Within r2SCAN+U, the titanium oxide Ti8O11 [C2/m] is found to have a maximum magnetic moment on an individual atom of 1.04 μB and a magnetization of 0.00 T.
the barium lutetium platinum oxide BaLu2PtO5 [P4/mbm] was studied in r2SCAN meta-GGA, where its ε∞ (r2SCAN) equals 5.16.
Cs2SnI2Br4 [P42/mnm] was studied in r2SCAN+rVV10, where its calculated density equals 4.67 g/cc, its signed distance to the hull of all other phases (positive above) equals 8 meV per atom and its energy of cohesion equals 2.86 eV atom⁻¹.
Ba1 Mg1 S4 Si1 [Ama2] was studied in HSE06 hybrid DFT, where its calculated band gap equals 4.4 eV.
Mg3CdTe4 [P-4m2] was studied in HSE06 hybrid DFT, where its calculated lowest direct bandgap equals 2.77 eV. Measurements on Mg3CdTe4 (alloy, F-43m) find a band gap of 2.8 eV (film).
the barium calcium titanium oxide BaCaTi2O6 [Fm-3m] was studied in HSE06 hybrid DFT, where its calculated lowest direct bandgap equals 3.30 eV.
K2CrCl4 [P4/mmm] (double counting: following, kelvin: 600) was studied in PBEsol+DMFT at 600 K, paramagnetic, where its DMFT band gap in the paramagnetic phase equals 2.1 eV, its largest PM-state long-lived site magnetic moment along one axis calculated with DMFT equals 4.0 μB and its largest single-axis instantaneous local moment from dynamical mean-field theory equals 4.03 μB.
the lithium nickel manganese oxide Li2Ni3MnO8 [R-3m] was studied in r2SCAN meta-GGA, where its net magnetic moment μ equals 0.2 Bohr magnetons per atom.
the silver molybdenum sulfide Ag2MoS4 [I-42m] was studied in DFT (PBE), where its net magnetic moment μ equals 0.0 Bohr magnetons per atom.
the cerium iron boride Ce5Fe2B6 [R-3m] was studied in DFT (PBE), where its shear modulus μ equals 86 GPa and its modulus of elasticity equals 208 GPa.
Within r2SCAN meta-GGA, the potassium barium tantalum oxide KBaTa2O6 [P4/mmm] is found to have a formation enthalpy of -3.1 eV atom⁻¹.
Within DFT (PBE), DyPtAuIn intermetallic [P4/nmm] is found to have a volume of 21 Å³ per atom.
Cu3ZnO4(AsO4) [R3m] was studied in r2SCAN meta-GGA, where its calculated density equals 5.61 g/cc, its signed distance to the hull of all other phases (positive above) equals 181 meV per atom and its energy of cohesion equals 3.80 eV atom⁻¹.
dwornikite (NiSO4·H2O) was studied in r2SCAN+rVV10, where its volume equals 9 Å³ per atom. Measurements on it find a volume of 9.53 Å³/atom (diffraction).
Ag1 In2 Li1 Po4 [I-4] was studied in r2SCAN meta-GGA, where its net magnetic moment μ equals 0.0 Bohr magnetons per atom.
Within r2SCAN meta-GGA, CaRuB2 [Pnma] is found to have a net magnetic moment μ of 0.0 Bohr magnetons per atom.